First-principles data

We ran PBEsol on BaPd in P63/mmc and found that its calculated E<sub>g</sub> is 0.00 eV. We ran G0W0 with spin-orbit coupling on HgZn<sub>2</sub>BeTe<sub>4</sub> in I-42m and found that its calculated E<sub>g</sub> is 1.98 eV. We ran HSE06 with spin-orbit coupling on Mg2Sn2As3P in C2 and found that its calculated E<sub>g</sub> is 1.42 eV. We ran r2SCAN on Tl<sub>2</sub>GeO<sub>3</sub> in Pnma and found that its calculated E<sub>g</sub> is 2.79 eV. We ran GW (G0W0 from r2SCAN) on Li<sub>3</sub>VO<sub>4</sub> in I-42m and found that its calculated E<sub>g</sub> is 6.92 eV. Measurements on Li3VO4 (Pmn21) find an optical gap of 3.87 eV (single crystal, UV-visible transmission edge). When PrNdF<sub>6</sub> in C2 is calculated with r2SCAN (remark: 4f levels left out), the calculated E<sub>g</sub> is 8.48 eV. When BaBeSiO<sub>2</sub>F<sub>4</sub> in P2<sub>1</sub> is calculated with HSE06, the calculated E<sub>g</sub> is 7.58 eV. We ran HSE06 on LiTiO(AsO4) in Pnma and found that its calculated E<sub>g</sub> is 5.20 eV. We ran HSEsol on MgBeSi<sub>2</sub>P<sub>4</sub> in Pc and found that its calculated E<sub>g</sub> is 2.21 eV. When CaLu<sub>2</sub>ZrTe<sub>6</sub> in C2/m is calculated with HSE06 with spin-orbit coupling, the calculated E<sub>g</sub> is 0.82 eV. When NiTi<sub>13</sub>Ge<sub>2</sub>O<sub>32</sub> in Immm is calculated with r2SCAN+U, the calculated E<sub>g</sub> is 0.34 eV. We ran r2SCAN0 on Ba<sub>26</sub>MgO<sub>27</sub> in Fm-3m and found that its calculated E<sub>g</sub> is 4.24 eV. We ran HSE06 on In<sub>3</sub>Ga<sub>3</sub>Al<sub>2</sub>As<sub>8</sub> in I-43m and found that its calculated E<sub>g</sub> is 1.35 eV. When TaFeAl in Cmcm is calculated with r2SCAN, the calculated E<sub>g</sub> is 0.00 eV. When ThTi<sub>2</sub>O<sub>6</sub> in P-31m is calculated with HSE06, the calculated E<sub>g</sub> is 4.89 eV. When Y<sub>3</sub>Ga<sub>3</sub>Mo<sub>2</sub>O<sub>12</sub> in Ia-3d is calculated with HSE06, the calculated E<sub>g</sub> is 2.52 eV. When IrPS in P2<sub>1</sub>3 is calculated with DD-r2SCANH with spin-orbit coupling, the calculated E<sub>g</sub> is 2.46 eV. We ran HSE06 on CaBiSbO<sub>6</sub> in P312 and found that its calculated E<sub>g</sub> is 3.26 eV. We ran r2SCAN on Sc<sub>9</sub>Al in P-6m2 and found that its calculated E<sub>g</sub> is 0.00 eV. We ran HSE06 on Li2SrB14 in P4/mbm and found that its calculated E<sub>g</sub> is 0.42 eV. We ran r2SCAN on Y<sub>2</sub>Ge<sub>3</sub>O<sub>9</sub> in P6<sub>3</sub>/m and found that its calculated E<sub>g</sub> is 4.17 eV. We ran HSE06 on La<sub>15</sub>AgO<sub>24</sub> in I4/m and found that its calculated E<sub>g</sub> is 2.55 eV. When m-Li<sub>2</sub>ZrO<sub>3</sub> is calculated with HSE06, the calculated E<sub>g</sub> is 5.52 eV. When Li2ZrO3 (C2/c) is measured, the smallest direct gap is 5.5 eV (powder, UV-vis diffuse reflectance). We ran HSE06 on In<sub>7</sub>Ga<sub>8</sub>Al<sub>16</sub>IrO<sub>48</sub> in P1 and found that its calculated E<sub>g</sub> is 2.65 eV. We ran HSE06+D3 on BeHfTe3 in Cmc21 and found that its calculated E<sub>g</sub> is 0.12 eV. When sulvanite-type Cu<sub>3</sub>VTe<sub>4</sub> (start: r²SCAN) is calculated with GW (G0W0 from r2SCAN), the calculated E<sub>g</sub> is 1.17 eV. We ran HSE06 on Cs8Pb7SnO12 in P1 and found that its calculated E<sub>g</sub> is 2.84 eV. We ran r2SCAN+rVV10 on SiPSe in P2<sub>1</sub>/c and found that its calculated E<sub>g</sub> is 2.04 eV. When RbGa<sub>3</sub>Te<sub>4</sub> in P2/m is calculated with HSE06, the calculated E<sub>g</sub> is 1.23 eV. We ran r2SCAN on Lu<sub>3</sub>HfCo<sub>7</sub>Ga in R3m and found that its calculated E<sub>g</sub> is 0.00 eV. We ran r2SCAN on hydroxylherderite (CaBe(PO<sub>4</sub>)(OH)) and found that its calculated E<sub>g</sub> is 6.47 eV. We ran HSE06 on Tl<sub>2</sub>WO<sub>6</sub> in P2<sub>1</sub>/c and found that its calculated E<sub>g</sub> is 2.70 eV.